Computed values

| Formula | Space group | Case | observed | Theory | Calculated band gap [eV] |
|---|---|---|---|---|---|
| PbTiO₄ | No. 65 | constrained to the PbGeO₄ lattice | - | HSE | 2.66 |
| MoWSe₄ | No. 187 | - | Mo0.5W0.5Se2 (monolayer, P63/mmc): optical gap = 1.57 eV (monolayer, 300 K, photoluminescence) | rev-vdW-DF2 | 0.85 |
| BaCaTi₂O₆ | No. 225 | constrained to the BaSrTi₂O₆ lattice | - | GLLB-SC | 3.83 |
| SiO₂ | No. 180 | +3% strain applied along the [1-100] axis | unstrained SiO2 (phase not stated): band gap = 9.0 eV (indirect) | HSE | 7.26 |
| CdHgS₂ | No. 156 | - | - | PW91 | 0.46 |
| Ti₃Nb₂C₂N₃ | No. 160 | +2.25% biaxial strain parallel to (0001) | - | GGA-PBE | 0.00 |
| Ba₂YNbO₆ | No. 225 | (110) in-plane biaxial strain of +1.5%, no out-of-plane cell relaxation | unstrained Ba2YNbO6 (Fm-3m): band gap = 3.8 eV (powder, diffuse reflectance) | HSE06@PBE | 4.71 |
| ScInYGaN₄ | No. 10 | uniaxial [100] strain of +1.6%, laterally clamped | - | GGA-PBEsol | 0.16 |